First-principles data

WC run on YAuSe2 (R-3m) finished: average volume per atom = 29.6 Å3/atom
r2SCAN meta-GGA run on ordered Sc0.5Ga0.25Al0.25N (I-4) finished: average volume per atom = 12.6 Å3/atom
PET-OMAD-S (machine-learned potential) run on Li4SrAs2 (R-3m) finished: average volume per atom = 18.7 Å3/atom
OFR2 run on AgCd2GaSe4 (I-42m) finished: average volume per atom = 26.2 Å3/atom
r2SCAN+SOC run on Hf2ZnN (P6_3/mmc) finished: average volume per atom = 15.5 Å3/atom
r2SCAN meta-GGA run on In3AlSb2As2 (R3m) finished: average volume per atom = 30.3 Å3/atom
Tersoff (force field) run on ordered Ge0.625Si0.375 (Pm), biaxially strained by +3.6% in the (001) plane finished: average volume per atom = 22.8 Å3/atom
DFT (PBEsol) run on scandium oxysulphide (P-3m1), uniaxial strain ε = -1.5% along [0001] finished: average volume per atom = 13.2 Å3/atom; vs expt.: unstrained Sc2O2S (P63/mmc): volume = 13.43 Å³/atom (diffraction)
SevenNet-l3i5 (machine-learned potential) run on Zr2SiGeO8 (I-4m2), -1% biaxial strain in the (110) plane finished: average volume per atom = 11.7 Å3/atom
PET-MAD-S 1.6 (machine-learned potential) run on FrKCl2 (R-3m) finished: average volume per atom = 38.3 Å3/atom
HSE06 hybrid DFT run on PtNi3Al4 (Im-3m) finished: average volume per atom = 12.5 Å3/atom
DFT-LDA run on WIr5 (Cmmm) finished: average volume per atom = 14.1 Å3/atom
r2SCAN meta-GGA run on BaMgAu2Sn (I-4m2) finished: average volume per atom = 25.6 Å3/atom
optB86b-vdW run on NiAs-type IrSn (P63/mmc), at 3 GPa finished: average volume per atom = 19.3 Å3/atom; vs expt.: IrSn (P63/mmc) at ambient pressure: volume = 19.05 Å³/atom (diffraction)
r2SCAN+D3(BJ)-ATM run on B2AsN (P-4m2) finished: average volume per atom = 9.5 Å3/atom
DFT-LDA run on MAX-phase niobium gallium carbide, biaxially strained by +2.4% in the (10-10) plane finished: average volume per atom = 14.2 Å3/atom
SevenNet-l3i5 (machine-learned potential) run on MgNdCo2P2 (P-3m1) finished: average volume per atom = 15.3 Å3/atom
SevenNet-l3i5 (machine-learned potential) run on CaZn7O8 (P3m1), biaxially strained by +0.75% in the (10-10) plane finished: average volume per atom = 13.1 Å3/atom
DFT-LDA run on HfSn3S3Se5 (P3m1), uniaxial strain ε = +0.5% along [11-20] finished: average volume per atom = 23.4 Å3/atom
r2SCAN meta-GGA run on CsKRb2Li4Te4 (I4mm) finished: average volume per atom = 32.8 Å3/atom
DFT (PBEsol) run on ordered Hf0.5Zr0.5PtGa2 (Amm2), at a pressure of 8 GPa finished: average volume per atom = 15.7 Å3/atom
DFT-LDA run on Ti2TaMo3 (Cmmm), uniaxial strain ε = -1% along [100] finished: average volume per atom = 15.3 Å3/atom
MACE-MPA-0 (machine-learned potential) run on ZnGePAs (Cm) finished: average volume per atom = 21.8 Å3/atom
PBEsol+D3(BJ) run on tetrafluorogermane (I-43m), at a pressure of 1 GPa finished: average volume per atom = 14.1 Å3/atom; vs expt.: GeF4 (I-43m) at ambient pressure: volume = 16.50 Å³/atom (diffraction)
DFT-LDA run on Pd3Pb (Pm-3m) finished: average volume per atom = 16.0 Å3/atom; vs expt.: volume = 16.16 Å³/atom (diffraction)
HSE06 hybrid DFT run on ordered FeAl1.5Ga0.5 (C2), biaxially strained by +1% in the (001) plane finished: average volume per atom = 12.6 Å3/atom
r2SCAN+SOC run on LiMgLaPd2 (I-4m2), uniaxial strain ε = -0.8% along [100] finished: average volume per atom = 20.4 Å3/atom
HSE12 run on BaSrCl4 (R-3m) finished: average volume per atom = 30.7 Å3/atom
DFT-LDA run on Ta4Cu3 (P6/mmm) finished: average volume per atom = 14.6 Å3/atom
vdW-DF-cx run on Sr2OIBr (Ima2), biaxially strained by -0.75% in the (100) plane finished: average volume per atom = 29.0 Å3/atom
SevenNet-l3i5 (machine-learned potential) run on Ti2BC (Amm2) finished: average volume per atom = 10.1 Å3/atom
r2SCAN meta-GGA run on Nb2Mn3Si (R-3m) finished: average volume per atom = 13.6 Å3/atom